Calculated properties

formula; symmetry; functional; result; experiment
Ni3S2; R32; HSEsol; "a 5.613 Å; c 6.944 Å"; a = 5.74, c = 7.139 Å (heazlewoodite)
CsGdZnTe3; Cmcm; vdW-DF2; formation energy from the elements -1.2 eV/atom; -
antifluorite Na2S; Fm-3m, #225; AM05; incompressibility 28 GPa; bulk modulus 49.4 GPa (antifluorite, isothermal, literature value used as model input)
A15 Cr3Ir; -; LAK; volume 14 Å^3/atom; volume 12.71 Å³/atom (diffraction)
fcc Ir; Fm-3m, #225; DFT-r2SCAN; "second-order elastic constant C33 635 GPa; second-order elastic constant C44 277 GPa; second-order elastic constant C66 277 GPa"; C44 256 GPa (fcc, 298 K)
CaWO4; I41/a; optB86b-vdW; "longitudinal velocity of sound 4.60 km/s; v_T 2.42 km/s; characteristic Debye temperature Θ 339 K"; longitudinal speed of sound 4.553 km/s (tetragonal, 295 K, Hill average of measured adiabatic single-crystal elastic constants), transverse speed of sound 2.465 km/s (tetragonal, 295 K, Hill average of measured adiabatic single-crystal elastic constants), Debye temperature 349.5 K (tetragonal, 293 K, from elastic constants, Hill average of measured adiabatic single-crystal elastic constants)
spinel CdFe2O4; Fd-3m; HSE06+D3; calculated smallest direct band-gap energy E_g,dir 3.45 eV; CdFe2O4 (alloy, Fd-3m): smallest direct gap 2.1 eV (film, 130 nm, optical absorption)
D024 ZrPd3; -; B3LYP; formation energy from the elements -1.0 eV/atom; formation enthalpy -338 kJ/mol